Simulation summary

Q: What does HSE06 hybrid DFT give for AlInGa2S4Se2 in P1?
A: The ρ is 3.862 g/cm³, the mean nearest-neighbour distance is 2.329 Å, the lattice parameter a is 6.668 Å, the unit-cell edge length b is 6.685 Å, the unit-cell parameter c is 6.757 Å and the mean bond length at the In site for 4-fold coordination is 2.507 Å.

Task: estimate the PBEsol on HSE06 bands + SOC result for InS in Pnnm (-0.8% biaxial strain in the (001) plane).
Answer: direction-averaged μ_e at 300 K 112.8 cm²/(V s), electron mobility μ_n (avg. in strained plane, T = 300 K) 123.5 cm²/(V s), electron mobility μ_e normal to the strain plane at 300 K 91.44 cm²/(V s), hole mobility at 300 K averaged over x, y and z 70.52 cm²/(V s), mean mobility of holes parallel to the strained plane at 300 K 71.36 cm²/(V s) and μ_h (300 K, perpendicular to the strained plane) 68.83 cm²/(V s)
When unstrained InS (Pnnm) is measured, the electron mobility is 50 cm²/(V s) (single crystal, 295 K, Hall mobility, Hall effect).

Task: estimate the rVV10 result for triclinic Hf2Cl4IBr3 in P1 (remark: doubtful).
Answer: orientationally averaged effective hole mass (harmonic average) 2.051 mₑ

Task: estimate the r2SCAN meta-GGA result for Ga4P3Bi in P-43m.
Answer: lowest zone-center optical phonon frequency (negative if imaginary) 64.57 cm-1, directionally averaged lattice thermal conductivity κ_L at 300 K 19.62 W/mK and direction-averaged lattice contribution to the thermal conductivity at 300 K with every element isotopically pure 19.99 W/mK

Task: estimate the HISS result for monoclinic Pt-Ag-Cu compound PtAg2Cu3 in P2/m.
Answer: average DOS within approximately ±0.2 eV of the Fermi level 0.215 states/eV per atom

Task: estimate the HSE06 hybrid DFT result for MoIr in P-6m2.
Answer: average DOS within approximately ±0.2 eV of the Fermi level 0.607 states/eV per atom and ⟨v_F⟩ 7.131 10⁵ m/s

Q: What does GGA-PBEsol give for BaY2O3 in C2/m?
A: The atomic volume is 15 A^3/atom.

Task: estimate the HSE06+D3(BJ) result for VNO2F6 in Cmmm (remark: doubtful).
Answer: electron band mass 7.80 mₑ

Q: What does HSE06 hybrid DFT give for AgScSe2 in R-3m?
A: The calculated energy gap is 1.9 eV.

Task: estimate the r2SCAN meta-GGA result for tetragonal AgCd2GaTe4 (silver cadmium gallium telluride) in I-42m.
Answer: orientationally averaged effective hole mass (harmonic average) 0.218 mₑ

Q: What does r2SCAN meta-GGA give for triclinic Ga3Al2Bi4Sb (gallium aluminum bismuth antimonide) in P1?
A: The ρ is 6.435 g/cm³, the mean nearest-neighbour distance is 2.711 Å, the lattice parameter a is 6.317 Å, the unit-cell edge length b is 7.736 Å, the unit-cell parameter c is 7.736 Å and the mean bond length at the Sb site for 4-fold coordination is 2.676 Å.

Q: What does optB88-vdW give for cubic Zr3AlC (zirconium aluminum carbide) in Pm-3m?
A: The atomic volume is 19 A^3/atom.

Task: estimate the optB86b-vdW result for Y2NBi in P4/nmm.
Answer: atomic volume 23 A^3/atom

Q: What does HSE06 hybrid DFT give for monoclinic AuGeAs2 in C2/m ((010) biaxial strain, ε_∥ = +1.5%, ε_⊥ = 0)?
A: The calculated energy gap is 0.0 eV.

Task: estimate the HSE06 hybrid DFT result for monoclinic GdSiO in C2/m.
Answer: calculated energy gap 1.1 eV

Task: estimate the rVV10 result for trigonal Sn2TiS3Se3 in P3m1.
Answer: arithmetic mean of the Voigt and Reuss shear moduli 18.64 GPa, isotropic Young's modulus in the Voigt–Reuss–Hill (VRH) scheme 47.76 GPa, C11 106.8 GPa, C12 33.12 GPa and C13 15.85 GPa

Q: What does SCAN give for hexagonal WMoSi2 (tungsten molybdenum silicide) in P-6m2?
A: The E_form is -0.1 eV atom⁻¹.

Task: estimate the HSE06 hybrid DFT result for Ga2Al2As3Bi in R3m (remark: doubtful: it includes the strain energy of another functional's geometry).
Answer: E_form -0.4 eV atom⁻¹

Task: estimate the r2SCAN meta-GGA result for cubic Lu-Ni-Au compound LuNi4Au in F-43m (remark: without LO-TO splitting).
Answer: top zone-centre optical mode 330 cm-1

Q: What does rVV10 give for orthorhombic IF3 in Cmc21 (remark: doubtful: the cell's symmetry or starting geometry may have kept it from a lower structure)?
A: The lattice parameter a is 5.228 Å, the unit-cell edge length b is 7.715 Å, the unit-cell parameter c is 6.860 Å, the ρ is 4.414 g/cm³, the mean nearest-neighbour distance is 2.035 Å and the smallest first-neighbour distance of fluorine is 1.957 Å.

Task: estimate the GGA-PBEsol result for orthorhombic Sc-Pt-Al compound Sc3Pt2Al in Immm (under biaxial strain of -1% in the (001) plane) (remark: without LO-TO splitting).
Answer: top zone-centre optical mode 377 cm-1

Q: What does HSE06 hybrid DFT give for ZrPb in Cmcm (remark: without LO-TO splitting)?
A: The top zone-centre optical mode is 189 cm-1.

Q: What does r2SCAN meta-GGA give for hawleyite (CdS) (under uniaxial strain of -1.5% in the [111] direction)?
A: The E_strained − E_unstrained is 1.336 meV/atom and the uniaxial normal stress (compression negative) is -0.990 GPa.

Q: What does PET-MAD-S 1.6 (machine-learned potential) give for orthorhombic AlIn3As3Sb in Pmm2?
A: The lowest zone-center optical phonon frequency (negative if imaginary) is 47.02 cm-1.

Q: What does GGA-PBEsol give for Mg2Zn4S3Se3 in P2/m?
A: The E_form is -0.7 eV atom⁻¹.

Q: What does r2SCAN meta-GGA give for monoclinic Li4Ag3AuS4 (lithium silver gold sulfide) in C2/m?
A: The orientationally averaged effective hole mass (harmonic average) is 0.486 mₑ, the maximum phonon frequency at Γ (simulation cell) is 413.6 cm-1 and the energy relative to the composition-weighted average of LiAgS and LiAuS in their Cmme forms is -5.019 meV/atom.

Q: What does MACE-MPA-0 (machine-learned potential) give for tetragonal ZnRu3SiGe in I4/mmm?
A: The atomic volume is 13 A^3/atom.

Q: What does r2SCAN+SOC give for hexagonal Sr3Ba3As4P2 in P-62m?
A: The calculated energy gap is 0.5 eV.

Q: What does r2SCAN meta-GGA give for monoclinic BeMg3Te4 (beryllium magnesium telluride) in Cm?
A: The average electronic part of the relative permittivity is 5.436 and the polarization-averaged long-wavelength refractive index is 2.332.

Q: What does r2SCAN+D3(BJ)-ATM give for trigonal Sr3Ti2ZrO9 (strontium titanium zirconium oxide) in P-3m1?
A: The average electronic part of the relative permittivity is 5.059, the polarization-averaged long-wavelength refractive index is 2.249 and the birefringence Δn (n_e − n_o) is -0.003.

Q: What does PET-OMat-S (machine-learned potential) give for trigonal Co2GaGe2 (cobalt gallium germanide) in P-3m1?
A: The arithmetic mean of the Voigt and Reuss shear moduli is 53.75 GPa, the isotropic Young's modulus in the Voigt–Reuss–Hill (VRH) scheme is 142.3 GPa, the C11 is 184.4 GPa, the C12 is 86.45 GPa, the C13 is 100.6 GPa and the C33 is 306.1 GPa.

Q: What does PET-OMAD-S (machine-learned potential) give for monoclinic Ga3InP2As2 in Cm (remark: without LO-TO splitting)?
A: The top zone-centre optical mode is 349 cm-1.